{"compound": "Zr4GaSi", "space_group": "I422", "method": "PET-OMAD-S (machine-learned potential)", "K_0 [GPa]": 107}
{"compound": "Al1 Fe2 Hf1", "space_group": "#225", "system": "-2% uniaxial strain along [110]", "method": "DFT-r2SCAN", "V/N [A^3/atom]": 13.3}
{"compound": "ordered Cd0.5Mg0.5Se0.25Te0.75", "space_group": "#156", "method": "DFT-PBEsol", "ΔH_f [eV/atom]": -0.66}
{"compound": "Al2 Ni3", "space_group": "#127", "system": "at 6 GPa", "method": "mBEEF", "DOS within ~0.2 eV of E_F [states/eV per atom]": 0.500}
{"compound": "Al1 Co3 Ge2 W1 Zr2", "space_group": "#6", "method": "HSE03", "DOS within ~0.2 eV of E_F [states/eV per atom]": 0.362, "spin polarisation in the vicinity of the Fermi level [%]": 1.57, "maximum spin magnetic moment on a single atom [Bohr magnetons]": 1.793}
{"compound": "Pb2 S2 Se1 Zn1", "space_group": "#36", "method": "DFT-HSE06", "calculated smallest direct gap [eV]": 2.228}
{"compound": "Bi2 Ti1", "space_group": "#62", "method": "DFT-PBEsol", "DOS within ~0.4 eV of E_F [states/eV per atom]": 0.641}
{"compound": "rhombohedral Ba2BiTaO6", "system": "at 4 GPa", "method": "DFT-r2SCAN", "median of the optical transition energies [eV]": 7.320}
{"compound": "Ge2 Ni3 Pd1", "space_group": "#156", "method": "PET-OMat-S (machine-learned potential)", "K_0 [GPa]": 150}
{"compound": "ordered In0.75Ga0.25P0.5As0.5", "space_group": "#35", "method": "r2SCAN0", "calculated smallest direct gap [eV]": 1.895}
{"compound": "Au4 Ce1 In2 Y1", "space_group": "#123", "method": "MACE-MPA-0 (machine-learned potential)", "K_0 [GPa]": 75}
{"compound": "LaInS2", "space_group": "R-3m", "system": "+3% biaxial strain in the (0001) plane", "method": "GW (G0W0@PBEsol)", "calculated energy band gap [eV]": 2.19}
{"compound": "Co7 Mo3 Nb1 W2", "space_group": "#160", "method": "PET-OMat-S (machine-learned potential)", "single-crystal elastic constant C44 [GPa]": 87.75, "Poisson's ratio from the Hill-averaged bulk and shear moduli": 0.297, "aggregate compressional wave velocity V_P [km/s]": 5.659, "polycrystalline transverse sound velocity [km/s]": 3.042, "θ_D from the mean sound velocity [K]": 431.1}
{"compound": "pyrochlore calcium pyrotantalate", "system": "-1.6% uniaxial strain along [111]", "method": "DFT-HSE06", "average electron effective mass [m₀]": 0.69}
{"compound": "Au1 K3 O2 Rb2 Te1", "space_group": "#115", "method": "DFT (LDA)", "average electron effective mass [m₀]": 0.90}
{"compound": "Ir1 Mn1 Ru1 Ti1", "space_group": "#129", "method": "HSE03", "net magnetic moment μ [Bohr magnetons per atom]": 1.07}
{"compound": "WMoRu5Ag", "space_group": "Amm2", "method": "WC", "remark": "doubtful: the average over energy may be far from the value at the Fermi level itself, and can even change the other way", "DOS within ~0.2 eV of E_F [states/eV per atom]": 0.816}
{"compound": "1T-platinum disulphide", "system": "+4.5% shear strain between [11-20] and [0001]", "method": "DFT-r2SCAN", "calculated energy band gap [eV]": 0.72, "experiment": "unstrained PtS2 (P-3m1): band gap 0.95 eV"}
{"compound": "Sn1 Zr2", "space_group": "#140", "method": "DFT-r2SCAN", "DOS within ~0.2 eV of E_F [states/eV per atom]": 0.448}
{"compound": "Al1 Cr1", "space_group": "#221", "method": "CHGNet 0.3.0 (machine-learned potential)", "remark": "not the ground state", "G_H [GPa]": 18.64, "VRH-averaged elastic modulus E [GPa]": 53.14, "single-crystal elastic constant C11 [GPa]": 126.7, "single-crystal elastic constant C12 [GPa]": 114.9, "single-crystal elastic constant C44 [GPa]": 38.16, "Poisson's ratio from the Hill-averaged bulk and shear moduli": 0.425}
{"compound": "Bi3 Cd4 K1", "space_group": "#123", "method": "DFT-r2SCAN", "DOS within ~0.2 eV of E_F [states/eV per atom]": 0.126}
{"compound": "Cd1 Pb3 Se1 Te3", "space_group": "#8", "method": "DFT-HSE06", "a [Å]": 14.77, "lattice parameter b [Å]": 4.429, "cell length c [Å]": 7.922, "D_calc [g/cm³]": 7.738, "mean nearest-neighbour distance [Å]": 2.993, "β angle of the conventional unit cell [deg]": 98.09}
{"compound": "zirconium dodecaboride (ZrB12)", "space_group": "#225", "system": "+2.4% biaxial strain in the (111) plane", "method": "r2SCAN+rVV10", "DOS within ~0.4 eV of E_F [states/eV per atom]": 0.100}
{"compound": "fcc copper", "system": "+1.5% uniaxial strain along [001]", "method": "GFN1-xTB (tight binding)", "strain energy E_s [meV/atom]": 0.400, "applied uniaxial stress (σ > 0 for tension) [GPa]": 0.601}
{"compound": "tellurium (Te)", "space_group": "#221", "system": "at 1.5 GPa", "method": "PET-OMAD-S (machine-learned potential)", "V/N [A^3/atom]": 30.3, "experiment": "Te (P3121) at ambient pressure: volume 33.99 Å³/atom (diffraction)"}
{"compound": "cadmium metastannate (CdSnO3)", "space_group": "#167", "system": "+1% biaxial strain in the (0001) plane", "method": "DFT-PBEsol", "strong optical absorption onset E_onset at 10 μm⁻¹ [eV]": 2.689, "reflectance R at λ = 589 nm [%]": 17.89, "RI at 589 nm": 2.422, "589 nm extinction coefficient": 0.299, "RI at 193 nm": 2.038, "193 nm extinction coefficient": 0.920}
{"compound": "ordered Mg0.5Zn0.5S0.75Se0.25", "space_group": "#156", "method": "DFT-PBEsol", "static dielectric constant ε_0": 8.2}
{"compound": "Ag1 Au1 K2 P2 Rb2", "space_group": "#6", "system": "+0.75% biaxial strain in the (010) plane", "method": "DFT-PBEsol", "calculated energy band gap [eV]": 0.99}
{"compound": "Ag2 Pd1 Se1", "space_group": "#63", "method": "MACE-MPA-0 (machine-learned potential)", "remark": "without LO-TO splitting", "highest optical phonon frequency at Γ [1/cm]": 224}
{"compound": "Co1 Mo1 Pt1", "space_group": "#65", "method": "DFT-PBEsol", "calculated energy band gap [eV]": 0.00}
{"compound": "Br3 Hf1 Rb1", "space_group": "#194", "method": "SevenNet-0 (machine-learned potential)", "remark": "without LO-TO splitting", "highest optical phonon frequency at Γ [1/cm]": 154}
{"compound": "Ca2 O4 Ti1", "space_group": "#139", "method": "DFT-PBEsol", "V/N [A^3/atom]": 12.3}